Computed values

orthorhombic SrEuHf2O6 [Cmmm] by r2SCAN meta-GGA -> volume per atom 13.7 Å³/atom
rhombohedral BaPdCl6 [R-3m] by r2SCAN+rVV10 -> volume per atom 25.0 Å³/atom
FeO2 [P42/mnm] by r2SCAN meta-GGA -> volume per atom 9.8 Å³/atom; vs measured: FeO2 (P1): volume = 14.21 Å³/atom (diffraction)
orthorhombic Lu2ThS4 [Cmmm] by r2SCAN meta-GGA -> volume per atom 23.1 Å³/atom